MACE-MPA-0 (machine-learned potential) predicts that K2LaLuS4 (space group C2/m) has an average volume per atom of 27.2 Å^3/atom.
Experimentally, B1 N1 (F-43m) has a volume of 5.91 Å³/atom (diffraction). LDA gives B1 N1 (space group P6̄m2, no. 187) an average volume per atom of 8.5 Å^3/atom.
PET-MAD-S 1.6 (machine-learned potential) gives Nb1 Si2 Ti1 (space group Immm, no. 71) ((001)-plane biaxial strain: -0.5%) an average volume per atom of 15.0 Å^3/atom.
GFN1-xTB (tight binding) gives Ga1 In3 N4 (space group Cm, no. 8) ((001)-plane biaxial strain: -2.4%) an average volume per atom of 15.7 Å^3/atom.
SevenNet-l3i5 (machine-learned potential) gives Li2TaNbO6 (space group C2) (+0.5% uniaxial strain along [001]) an average volume per atom of 12.7 Å^3/atom.
PET-MAD-S 1.6 (machine-learned potential) gives Cr1 Li1 Ru2 (space group Fm3̄m, no. 225) ((001)-plane biaxial strain: -1%) an average volume per atom of 12.0 Å^3/atom.
As measured, LaB6 (Pm-3m) at ambient pressure has a volume of 10.26 Å³/atom (diffraction). LDA gives LaB6 (space group Pm-3m) (at 2 GPa) an average volume per atom of 9.8 Å^3/atom.
PBEsol predicts that Fe1 Ni2 Pt1 (space group Pmm2, no. 25) has an average volume per atom of 12.0 Å^3/atom.
PBE gives AlB2P2As (space group P3m1) an average volume per atom of 15.4 Å^3/atom.
LDA gives In1 N2 Sc1 (space group P4/mmm, no. 123) an average volume per atom of 11.7 Å^3/atom.
LDA predicts that I1 N1 Pb2 (space group R3̄m, no. 166) has an average volume per atom of 24.0 Å^3/atom.
EAM (force field) predicts that FePt2Pd (space group P4/mmm) has an average volume per atom of 13.9 Å^3/atom.
r2SCAN predicts that Al1 W1 (space group P3m1, no. 156) has an average volume per atom of 15.7 Å^3/atom.
rev-vdW-DF2 gives B1 Ga1 N1 Sb1 (space group Pmm2, no. 25) (under 3 GPa) an average volume per atom of 15.7 Å^3/atom.
PET-OMat-S (machine-learned potential) predicts that TiWO5 (space group Pmn21) (+1% biaxial strain in the (010) plane) has an average volume per atom of 13.8 Å^3/atom.
Measurements on CsCu2Br3 (Cmcm) find a volume of 29.52 Å³/atom (diffraction). WC gives CsCu2Br3 (space group Cmcm) an average volume per atom of 27.7 Å^3/atom.
When Ca3SnO (Pm-3m) is measured, the volume is 22.59 Å³/atom (diffraction). LDA predicts that inverse perovskite Ca₃SnO has an average volume per atom of 20.8 Å^3/atom.
MACE-MPA-0 (machine-learned potential) gives Hf3 Se8 Zr1 (space group Immm, no. 71) an average volume per atom of 26.6 Å^3/atom.
PBE predicts that Bi1 N2 Sc1 (space group C2/m, no. 12) has an average volume per atom of 14.6 Å^3/atom.
MACE-MPA-0 (machine-learned potential) predicts that Mo1 N2 O2 Y2 (space group P6̄m2, no. 187) has an average volume per atom of 14.5 Å^3/atom.
When S2 W1 (R3m) is measured, the volume is 17.74 Å³/atom (diffraction). r2SCAN gives S2 W1 (space group P4₂/mnm, no. 136) an average volume per atom of 18.4 Å^3/atom.
PBE+D3(BJ) predicts that Bi1 C2 V1 (space group R3m, no. 160) has an average volume per atom of 16.5 Å^3/atom.
When Sr2TiO4 (I4/mmm) at ambient pressure is measured, the volume is 13.58 Å³/atom (diffraction). PBE gives Ruddlesden-Popper Sr₂TiO₄ (under 4 GPa) an average volume per atom of 13.5 Å^3/atom.
PBE predicts that As1 Ca2 K2 Sb1 (space group P4mm, no. 99) has an average volume per atom of 36.8 Å^3/atom.